Calculated properties

According to r2SCAN, Sn2Zn2Sb3N (C2) has a bulk modulus of 60 GPa.
According to r2SCAN, NiHf3Si3 (C2/m) has a bulk modulus of 170 GPa.
At the r2SCAN level, A15 AlMo3 shows a bulk modulus of 236 GPa.
According to r2SCAN+rVV10, AlTaHfC (P-6m2) has a bulk modulus of 180 GPa.
At the r2SCAN level, CrPdO2 delafossite shows a bulk modulus of 190 GPa.
According to r2SCAN, CaFeAl4 (Pmma) has a bulk modulus of 73 GPa.
At the r2SCAN level, MgLa4 (I4/mmm) shows a bulk modulus of 27 GPa.
According to r2SCAN, Mo2Ga2C (P63/mmc) has a bulk modulus of 166 GPa. Experiment gives it a bulk modulus of 139 GPa (synchrotron X-ray diffraction in a diamond anvil cell).